When SnF2 (P212121) is measured, the volume is 18.11 Å³/atom (diffraction). SnF2 (space group P41212) (started as P212121) was studied in DFT (LDA), where its average volume per atom equals 15 Å^3/atom.
ReMoO6 (space group Imma) (P = 4.5 GPa) was studied in DFT-r2SCAN, where its average volume per atom equals 13 Å^3/atom.
PdCrO2 delafossite was studied in PET-OMat-S (machine-learned potential) (remark: not the ground state), where its average volume per atom equals 12 Å^3/atom.
Zr2P (space group P-62m) was studied in RPBE, where its average volume per atom equals 19 Å^3/atom.
LuAlO3 (space group P63/mmc) was studied in DFT-PBEsol, where its average volume per atom equals 11 Å^3/atom.
Hf2ZrNiSi4 (space group Pm) (under uniaxial strain of +2% in the [010] direction) was studied in DFT-r2SCAN, where its average volume per atom equals 16 Å^3/atom.
Within DFT-PBEsol, Ag12Sn3Sb (space group Pmm2) (under uniaxial strain of +0.8% in the [001] direction) is found to have an average volume per atom of 18 Å^3/atom.
Within DFT-PBE, BaSr3Pb4 (space group Cm) (under biaxial strain of +0.5% in the (001) plane) is found to have an average volume per atom of 39 Å^3/atom.
Zr6MnTe2 (space group P-62m) was studied in MACE-MPA-0 (machine-learned potential), where its average volume per atom equals 21 Å^3/atom.
Within DFT-PBE, InAuO (space group Cmme) (P = 6 GPa) is found to have an average volume per atom of 19 Å^3/atom.
Within vdW-DF-cx, Mg3CdZn2O6 (space group Pm) is found to have an average volume per atom of 13 Å^3/atom.
Within DFT-PBEsol, Fe3CoPtNi (space group P4mm) is found to have an average volume per atom of 12 Å^3/atom.
Within DFT-PBE, TaNbCo4 (space group P-6m2) (under biaxial strain of -1.6% in the (0001) plane) is found to have an average volume per atom of 12 Å^3/atom.
When Ag3VO4 (C2/c) is measured, the volume is 14.58 Å³/atom (100 K, diffraction). Within PET-MAD-S 1.6 (machine-learned potential), Ag3VO4 (space group I-42m) is found to have an average volume per atom of 15 Å^3/atom.
Sr2TiMnO6 (space group P4/mmm) (P4/mmm order with 67% unlike pairs) was studied in DFT (LDA), where its average volume per atom equals 11 Å^3/atom.
Within DFT-PBE, TiVO4 (space group I-4m2) is found to have an average volume per atom of 11 Å^3/atom.
LaScAl2O6 (space group P4/mmm) (P = 5 GPa) was studied in PET-MAD-S 1.6 (machine-learned potential), where its average volume per atom equals 10 Å^3/atom.
Within DFT-PBE, Au2Cu (space group P-3m1) (under biaxial strain of +0.75% in the (0001) plane) is found to have an average volume per atom of 16 Å^3/atom.
Experiment gives Sb (R-3m) a volume of 30.20 Å³/atom (diffraction). bcc Sb was studied in r2SCAN+D4, where its average volume per atom equals 26 Å^3/atom.
Within rSCAN, MnBiO4 (space group Cmcm) is found to have an average volume per atom of 12 Å^3/atom.
Pt3S2Se4 (space group C2/m) (under biaxial strain of -2.4% in the (001) plane) was studied in PET-MAD-S 1.6+D3(BJ) (machine-learned potential), where its average volume per atom equals 20 Å^3/atom.
Within DFT-PBE, VNbCB (space group R3m) is found to have an average volume per atom of 11 Å^3/atom.
Within DFT-PBEsol, Mg4As2S (space group P-6m2) (P-6m2 order with 50% unlike pairs) is found to have an average volume per atom of 27 Å^3/atom.
NaLiC2 (space group C2/c) (under biaxial strain of +1.5% in the (001) plane) was studied in DFT-PBE, where its average volume per atom equals 15 Å^3/atom.
Within PBE+U, AgFeZrO4 (space group Pnma) is found to have an average volume per atom of 13 Å^3/atom.
Within DFT-PBEsol, PtNiSi (space group F-43m) is found to have an average volume per atom of 14 Å^3/atom.
Experimentally, unstrained TiN (Fm-3m) has a volume of 9.49 Å³/atom (diffraction). TiN (under uniaxial strain of +1% in the [111] direction) was studied in GFN1-xTB (tight binding), where its average volume per atom equals 9 Å^3/atom.
Measurements on NbN (Fm-3m) at ambient pressure find a volume of 10.52 Å³/atom (diffraction). Within optB88-vdW, NbN (space group Fm-3m) (P = 5 GPa) is found to have an average volume per atom of 11 Å^3/atom.
Within SevenNet-l3i5 (machine-learned potential), Ca3CdF8 (space group Cmmm) is found to have an average volume per atom of 14 Å^3/atom.
In the lab, unstrained La2O3 (Ia-3) shows a volume of 18.62 Å³/atom (diffraction). hexagonal La2O3 (space group P-3m1) (-1.6% biaxial strain in the (0001) plane) was studied in DFT-r2SCAN, where its average volume per atom equals 16 Å^3/atom.
MoB4 (space group Immm) (under biaxial strain of -1% in the (001) plane) was studied in PET-MAD-S 1.6 (machine-learned potential), where its average volume per atom equals 8 Å^3/atom.
In2TeS (space group R-3m) (at 1 GPa) was studied in PET-OMat-S (machine-learned potential), where its average volume per atom equals 26 Å^3/atom.